Simulation summary

With WC, we obtain for La3SbBiAs (space group C2/c) an electronic DOS in a window of about ±0.4 eV centered on the Fermi energy of 0.218 states/eV per atom and an energy of mixing ΔE$_{mix}$ (reference states: La$_3$SbAs$_2$ and La$_3$SbBi$_2$, both in space group Immm) of 14.23 meV atom⁻¹. Calculations on scheelite-type calcium molybdenum oxide ((001) biaxial strain, ε$_∥$ = +2%, ε$_⊥$ = 0) with DFT (r2SCAN) (remark: without LO-TO splitting) yield an ω$_{max}$(Γ) of 885 cm^-1. Measurements on unstrained CaMoO4 (scheelite, I41/a) find a highest zone-centre phonon of 880 cm⁻¹ (powder, Raman). With hybrid DFT (HSE06), we obtain for Sr$_2$LaNi (space group P4mm) (same cell size and shape as Ca$_2$LaNi) an electronic DOS in a window of about ±0.2 eV centered on the Fermi energy of 0.760 states/eV per atom and an average Fermi velocity of 3.022 10⁵ m/s. Calculations on Ta2W2Mo (space group I4mm) (+2% uniaxial strain along [100]) with DFT (PBEsol) yield a frequency of the lowest Γ-point optical mode (negative values denote imaginary frequencies) of 95.23 cm^-1. Calculations on RbCuSe (space group P63/mmc) with DFT (r2SCAN) yield a calculated smallest direct gap of 0.533 eV. With DFT (PBEsol), we obtain for WRuCoIr (space group Pmmm) an enthalpy of formation of -0.16 eV per atom. Calculations on CaCuF$_6$ (space group R$\bar{3}$) (biaxial ε$_∥$ = +0.8%, (0001) plane) with DFT (PBEsol) (remark: doubtful: the average over energy may be far from the value at the Fermi level itself, and can even change the other way) yield an electronic DOS in a window of about ±0.2 eV centered on the Fermi energy of 0.664 states/eV per atom. With DFT-LDA, we obtain for body-centered cubic gold an average volume per atom of 16.6 Å^3/atom. In the lab, Au (Fm-3m) shows a volume of 16.88 Å³/atom (293 K, diffraction). With DFT (r2SCAN), we obtain for MgAu$_3$In$_2$ (space group P$\bar{3}$m1) (same cell size and shape as MgRh$_3$In$_2$) a ρλ figure of merit for c-axis transport of 9.674 10⁻¹⁶ Ω m². Calculations on silver aluminum diselenide (AgAlSe$_2$) (space group R$\bar{3}$m) with DFT (r2SCAN) yield a frequency of the lowest Γ-point optical mode (negative values denote imaginary frequencies) of 50.22 cm^-1, an average ε$_∞$ of 7.056 and an orientationally averaged refractive index in the long-wavelength limit of 2.656. When AgAlSe2 (chalcopyrite, I-42d) is measured, the refractive index is 2.47. Calculations on HfPd2In (space group Fm-3m) with r2SCAN+D3(BJ)-ATM yield an electronic DOS in a window of about ±0.2 eV centered on the Fermi energy of 0.548 states/eV per atom and an average Fermi velocity of 4.880 10⁵ m/s. Calculations on ordered InAs$_{0.75}$P$_{0.25}$ (space group Cm) with PET-MAD-S 1.6 (machine-learned potential) (remark: without LO-TO splitting) yield an ω$_{max}$(Γ) of 297 cm^-1. With DFT (r2SCAN), we obtain for Rb2MgCdF6 (space group Fm-3m) a CBM effective mass of 0.55 m_e. With DFT (PBEsol), we obtain for Ag$_2$CdSnSe$_3$S (space group Pm) a compression modulus of 51 GPa. Calculations on ordered PbSnSe$_{0.5}$S$_{0.5}$Te (space group P2/m) with DFT (r2SCAN) (remark: doubtful: the cell and its end members may not have kept one structure) yield an energy of mixing ΔE$_{mix}$ (reference states: PbSnSeTe and PbSnSTe, both in space group P2/m) of 5.816 meV atom⁻¹. With HISS, we obtain for V$_4$FeMo$_3$ (space group Fmmm) (remark: without LO-TO splitting) an ω$_{max}$(Γ) of 334 cm^-1.